IrMo$_3$Ta$_4$ (No. 47); r²SCAN; volume 16.5 Å³ per atom
B$_3$CCa$_4$Co$_4$ (No. 107); r²SCAN; volume 16.7 Å³ per atom
CdS$_2$Te$_3$Zn$_4$ (No. 8); PET-OMat-S (machine-learned potential); volume 26.7 Å³ per atom
Pb10TeSSe8 (P-1); PBEsol; volume 28.6 Å³ per atom
Ba$_4$CaTe$_5$ (No. 166); PBEsol; volume 39.5 Å³ per atom
AsBiLa$_4$SbTe (No. 2); PET-OMat-S (machine-learned potential); volume 33.9 Å³ per atom
Sb$_3$ScTeY$_3$ (No. 38); r²SCAN; volume 28.8 Å³ per atom
HfN (P63/mmc); SevenNet-0 (machine-learned potential); volume 11.7 Å³ per atom [measured: HfN (Fm-3m): volume 11.53 Å³/atom (diffraction)]
Ca$_2$O$_3$Zn (No. 71); PBEsol; volume 12.2 Å³ per atom
TlInCdGeSe4 (I222); HSE06; volume 27.9 Å³ per atom
Hf2SiGeO8 (I-4m2); OFR2; volume 11.1 Å³ per atom
La$_2$Ni$_3$PtSi$_4$ (No. 115); HSE06; volume 16.4 Å³ per atom